Simulation summary

demicheleite-(I) (bismuth sulfoiodide) was studied in PET-OMAD-S+D3(BJ) (machine-learned potential), where its volume equals 27.2 Å³/atom. As measured, BiSI (Pnma) has a volume of 29.62 Å³/atom (diffraction).

KMn2As2O8 (space group R-3) was studied in PBE+U, where its volume equals 15.8 Å³/atom.

Within MACE-MPA-0 (machine-learned potential), Pb2HfZrO6 (space group P4/mmm) (at 4 gigapascals) is found to have a volume of 14.3 Å³/atom.

GeSiN2 (space group R3m) (+2% biaxial strain in the (0001) plane) was studied in PBE+D3(BJ), where its volume equals 13.7 Å³/atom.

TaNbV2O8 (space group P-1) ((001)-layered antiferromagnetic order) was studied in DFT-PBE, where its volume equals 11.2 Å³/atom.

Cs3TaO8 (space group I-42m) was studied in SevenNet-l3i5+D3(BJ) (machine-learned potential), where its volume equals 19.3 Å³/atom.

B2 NiAl (space group Pm-3m) was studied in PET-OMat-S (machine-learned potential), where its volume equals 12.0 Å³/atom. In the lab, it shows a volume of 11.96 Å³/atom (diffraction).

Within DFT-r2SCAN, Au2Pb (space group Fd-3m) (ε_biax = -2% in the (001) plane) is found to have a volume of 21.5 Å³/atom. Experimentally, unstrained Au2Pb (Fd-3m) has a volume of 20.75 Å³/atom (diffraction).

Within MACE-MPA-0 (machine-learned potential), PrPt4In (space group F-43m) (ε_biax = +0.5% in the (001) plane) is found to have a volume of 19.3 Å³/atom.

Within PET-OMAD-S (machine-learned potential), ZrTaSi4 (space group F222) is found to have a volume of 15.2 Å³/atom.

cotunnite hafnium oxide (space group Pnma) (ε_biax = -1% in the (010) plane) was studied in MACE-MPA-0+D3(BJ) (machine-learned potential), where its volume equals 9.8 Å³/atom. Experiment gives unstrained HfO2 (P21/c) a volume of 11.53 Å³/atom (diffraction).

GaAl3N4 (space group P3m1) (ε_biax = +3% in the (0001) plane) was studied in DFT-PBEsol, where its volume equals 11.1 Å³/atom.

Within DFT (LDA), InN (space group P63/mmc) is found to have a volume of 12.5 Å³/atom. In experiments on InN (P63mc), the volume is 15.39 Å³/atom (diffraction).

Within PET-MAD-S 1.6 (machine-learned potential), CdHgTe2 (space group P-4m2) is found to have a volume of 35.3 Å³/atom.

YSc2BN4 (space group I4/mmm) was studied in PET-OMAD-S (machine-learned potential), where its volume equals 11.3 Å³/atom.

Within DFT-PBEsol, La2ZrTiO7 (space group Cmc2_1) (-2% axial strain in the [100] direction) is found to have a volume of 13.5 Å³/atom.

silica (space group P6_422) (+3% axial strain in the [1-100] direction) was studied in Tersoff (force field), where its volume equals 14.4 Å³/atom. Measurements on unstrained SiO2 (P6222) find a volume of 13.23 Å³/atom (diffraction).

Fe2CoNi2 (space group I4mm) was studied in EAM (force field), where its volume equals 11.2 Å³/atom.

Within DFT-PBEsol, manganese telluride (space group Fm-3m) (remark: not the ground state) is found to have a volume of 22.0 Å³/atom. When MnTe (P63/mmc) is measured, the volume is 24.89 Å³/atom (diffraction).

Within DFT-PBEsol, Ni4SiGe3 (space group Pmn2_1) (-1.5% axial strain in the [001] direction) is found to have a volume of 12.7 Å³/atom.

SnSi3Ge4 (space group Pmm2) (ε_biax = -1% in the (001) plane) was studied in PET-OMat-S (machine-learned potential), where its volume equals 23.4 Å³/atom.

Within DFT-PBEsol, In2AlP2Sb (space group Imm2) (-1% axial strain in the [001] direction) is found to have a volume of 26.4 Å³/atom.

Within DFT-PBEsol, NbWCo6 (space group P-6m2) (ε_biax = +1.2% in the (0001) plane) is found to have a volume of 11.5 Å³/atom.

CdZnAsCl (space group R3m) (at 2 gigapascals) was studied in PET-OMAD-S (machine-learned potential), where its volume equals 24.0 Å³/atom.